Compound	Space group	System	Functional	Remark	Result	lab value
Ge$_2$Se$_8$SiSn	P$\bar{4}$	(100)-plane biaxial strain: -1%	HSE12	-	calculated lowest direct band-gap energy E$_{dir}$ 2.996 eV	-
silver gallium sulfide	P3m1	uniaxial strain ∥ [11$\bar{2}$0]: +3%, transverse dimensions constant	GW (G0W0@HSE06)	-	calculated lowest direct band-gap energy E$_{dir}$ 1.968 eV	unstrained AgGaS2 (I-42d): band gap = 2.7 eV (77 K, photoluminescence excitation)
paraelectric lithium niobate	-	-	DFT-HSE06	-	calculated lowest direct band-gap energy E$_{dir}$ 4.119 eV	LiNbO3 (R3c): smallest direct gap = 4.12 eV (optical absorption)
PbSe$_2$Sn	P2$_1$/m	with the lattice vectors of PbSnS$_2$	GW (G0W0@HSE06)	-	calculated lowest direct band-gap energy E$_{dir}$ 0.463 eV	-
C$_3$I$_3$N$_3$	R$\bar{3}$c	external pressure of 1.5 GPa	HSE06+D3	-	calculated lowest direct band-gap energy E$_{dir}$ 3.547 eV	-
Cd$_3$MgS$_2$Te$_2$	Pmm2	-	DFT-HSE06	-	calculated lowest direct band-gap energy E$_{dir}$ 1.690 eV	-
chalcopyrite copper aluminum disulfide	-	-	DFT-HSE06	-	calculated lowest direct band-gap energy E$_{dir}$ 3.200 eV; direction-averaged hole mass m$_h$ (harmonic mean) 0.789 mₑ	band gap = 3.58 eV (single crystal, A exciton series limit, low temperature, exciton reflectivity), hole mass = 1.1 m_e (single crystal, heavy holes, topmost valence band V1, from exciton translation mass 1.0-1.3, exciton reflectivity analysis)
Sc$_4$Se$_3$Te$_3$	R$\bar{3}$m	(0001)-plane biaxial strain: +1.5%, cell clamped out of plane	HSE06+D3	-	calculated lowest direct band-gap energy E$_{dir}$ 2.061 eV; strain energy per atom 3.792 meV atom⁻¹; average in-plane stress (tensile positive) 1.522 GPa	-
PtS$_4$Zr	P2/m	uniaxial strain ∥ [001]: +1%, transverse dimensions constant	GW (G0W0@HSE06)	-	calculated lowest direct band-gap energy E$_{dir}$ 2.169 eV	-
Cl$_4$GaHg	P$\bar{1}$	+2.4% [100] uniaxial strain	evGW@r²SCAN	-	calculated lowest direct band-gap energy E$_{dir}$ 6.072 eV	-
C$_4$H$_{10}$N$_4$O$_2$	P$\bar{1}$	external pressure of 1 GPa	HSE06+D3	doubtful: the cells may differ in a second way, such as a distortion that only some of them made, so their differences needn't come from the stated change	calculated lowest direct band-gap energy E$_{dir}$ 6.495 eV; direction-averaged hole mass m$_h$ (harmonic mean) 7.274 mₑ	-
magnesium metasilicate post-perovskite	-	-	PBE0	-	calculated lowest direct band-gap energy E$_{dir}$ 7.790 eV; median optical transition energy 16.36 eV	MgSiO3 (enstatite, Pbca): band gap = 8.8 eV (300 K, normal-incidence specular reflectance)
barium chromate	I4$_1$/a	-1% [100] uniaxial strain	DFT-HSE06	-	calculated lowest direct band-gap energy E$_{dir}$ 3.960 eV	unstrained BaCrO4 (Pnma): band gap = 2.6 eV
Al$_2$Ga$_6$S$_3$Se$_5$	P3m1	(0001)-plane biaxial strain: +3%	DD-RSH-CAM	-	calculated lowest direct band-gap energy E$_{dir}$ 1.976 eV	-
C$_4$Cl$_3$CoO$_4$Si	R3	+1.5% [11$\bar{2}$0] uniaxial strain	vdW-DF-cx	-	calculated lowest direct band-gap energy E$_{dir}$ 3.863 eV	-
In$_3$SSe$_2$	P3m1	-	HSE06+D3	-	calculated lowest direct band-gap energy E$_{dir}$ 1.399 eV	-